Calculated properties

Within rev-vdW-DF2, KCl is found to have a bulk modulus B0 of 19 GPa. Experiment gives KCl (Fm-3m) a bulk modulus of 18 GPa (NaCl type). Within LAK, Ba2BiInSe5 [Cmc21] is found to have a V/N of 32.6 Å³/atom. In experiments on it, the volume is 30.29 Å³/atom (293 K, diffraction). C15 Co2Hf [No. 227] was studied in GGA-PBE, where its spin moment of cobalt equals 0.74 μB. wakefieldite-(Nd) (VNdO4) was studied in GGA-PBE, where its formation energy per atom equals -3.01 eV atom⁻¹. Within HSE06, M'-type TaYO4 (r²SCAN-relaxed geometry) is found to have a calculated min. direct gap of 6.12 eV. As measured, TaYO4 (C2/c) has a band gap of 5.0 eV (transmittance). B1 NbC was studied in rev-vdW-DF2, where its bulk modulus B0 equals 309 GPa. Experiment gives NbC (Fm-3m) a bulk modulus of 307 GPa (initial value from lattice parameter compression, shock-based marker pressure scale, high-pressure X-ray diffraction). Within MS2, Heusler GaFeCo2 is found to have a V/N of 11.3 Å³/atom. Experiment gives it a volume of 11.80 Å³/atom (diffraction). Within r²SCAN0, YAG (Al5Y3O12) [No. 230] is found to have an electronic contribution to the dielectric constant of 3.17. In the lab, it shows an electronic permittivity of 3.5 (garnet). Within r²SCAN with independent particles and HSE06's gap, Ba2ZnWO6 [Fm-3m] (on the r2SCAN structure) is found to have an electronic contribution to the dielectric constant of 4.56. titanite-type CaSi2O5 [C2/c] was studied in B3LYP, where its V/N equals 10.2 Å³/atom. Experimentally, CaSi2O5 (C2/c) has a volume of 10.00 Å³/atom (diffraction). Within r²SCAN-L, orthorhombic BaI2 [Pnma] is found to have a lattice parameter a of 8.939 Å, a b lattice parameter of 5.340 Å and a lattice parameter c of 10.738 Å. In experiments on BaI2 (Pnma), a = 8.922, b = 5.304, c = 10.695 Å (quoted from Brackett et al., on the paper's own axes). spinel Rh2CuS4 was studied in r²SCAN+rVV10, where its cohesive energy E_coh equals 4.59 eV atom⁻¹. buetschliite (K2CaC2O6) was studied in r²SCAN+rVV10, where its bulk modulus B0 equals 58 GPa. In experiments on it, the bulk modulus is 48.8 GPa (single crystal, 298 K, single-crystal synchrotron XRD in helium to 6 GPa). Cu2ZnSnS4 [I-4] was studied in rVV10, where its lattice parameter a equals 5.496 Å and its lattice parameter c equals 10.981 Å. In the lab, it shows a = 5.427 Å (tetragonal). EuK2SiSe5 [No. 14] was studied in r²SCAN+D4, where its V/N equals 28.1 Å³/atom. Measurements on EuK2SiSe5 (P21/c) find a volume of 28.44 Å³/atom (171 K, diffraction). ZrCl4 [No. 13] was studied in r²SCAN-L, where its V/N equals 28.6 Å³/atom. In experiments on ZrCl4 (P2/c), the volume is 27.82 Å³/atom (diffraction). Within PBE0, chalcopyrite SnZnAs2 is found to have a modulus of elasticity in shear (isotropic) of 36.1 GPa, a Young's modulus (isotropic average) of 90.7 GPa, a Poisson's ratio of a randomly oriented polycrystal of 0.258, a stiffness matrix element C11 of 93.8 GPa, a stiffness matrix element C12 of 46.1 GPa and a stiffness matrix element C13 of 46.2 GPa. In experiments on it, the Young's modulus is 98 GPa. Within BLYP, NaH3Se2O6 [No. 14] is found to have a lattice parameter a of 5.947 Å, a b lattice parameter of 5.353 Å, a lattice parameter c of 11.863 Å and a β of 117.62 degrees. Within r²SCAN+D3, with HSE06's ε∞, CoGa2O4 [Imma] is found to have a static dielectric constant of 10.3. As measured, CoGa2O4 (spinel, Fd-3m) has a static permittivity of 9.2. Pd2Si [No. 189] was studied in revPBE+D3, where its V/N equals 13.6 Å³/atom. When it is measured, the volume is 13.94 Å³/atom (diffraction). Mo2FeBi3O12 [No. 15] was studied in RPBE, where its spin moment of iron equals 3.62 μB. Bi4Pb7Se13 [No. 12] (at the r2SCAN+rVV10 geometry) was studied in G0W0 and the Wannier-Mott model, for the lowest exciton, which may be dark or indirect (remark: with the binding by the Wannier–Mott model), where its calculated optical band gap equals 0.97 eV. Experiment gives it a band gap of 0.23 eV (diffuse reflectance). Within GGA-PBEsol, NaCl-type GdN is found to have a lattice parameter a of 4.923 Å. Experiment gives GdN (Fm-3m) a = 4.98 Å (rocksalt). Within GGA-PBE, K2Mo2O7 [P-1] is found to have a V/N of 17.1 Å³/atom. Measurements on it find a volume of 15.79 Å³/atom (diffraction). rutile ZnF2 [No. 136] was studied in r²SCAN, where its formation energy per atom equals -2.59 eV atom⁻¹. Experiment gives it a formation enthalpy of -764.4 kJ/mol (298 K, fluorine bomb calorimetry). Ag was studied in GGA-PBE, where its vL equals 3.57 km s⁻¹, its transverse speed of sound equals 1.65 km s⁻¹ and its Debye temp. equals 209 K. In experiments on it, the longitudinal speed of sound is 3.65 km/s (isotropic), the transverse speed of sound is 1.6 km/s (0.99 fine) and the Debye temperature is 215 K (representative value). ZrPd [Cmcm] was studied in rev-vdW-DF2, where its lattice parameter a equals 3.357 Å, its b lattice parameter equals 10.353 Å and its lattice parameter c equals 4.349 Å. Within vdW-DF-cx, c-BAs is found to have a TO(Γ) frequency of 685 cm^-1. In experiments on BAs (F-43m), the zone-centre TO phonon is 695 cm⁻¹ (zinc blende, Raman scattering). Ca4LaO10B3 [No. 8] was studied in r²SCANh, where its formation energy per atom equals -3.23 eV atom⁻¹. Within r²SCAN, zinc-blende CuCl [No. 216] is found to have a stiffness matrix element C33 of 64.0 GPa, a stiffness matrix element C44 of 13.4 GPa and a stiffness matrix element C66 of 13.4 GPa. As measured, CuCl (F-43m) has a C44 of 13.6 GPa (cubic, single crystal, 298 K). Within vdW-DF3-opt2, SnIrZr [No. 190] is found to have a formation energy per atom of -0.76 eV atom⁻¹. rock-salt TmTe [Fm-3m] (4f electrons in the valence) was studied in BLYP (remark: the same as its TO mode, since it is a metal in this method), where its LO(Γ) frequency equals 99.1 cm^-1. When it is measured, the zone-centre LO phonon is 146 cm⁻¹ (IR reflectivity).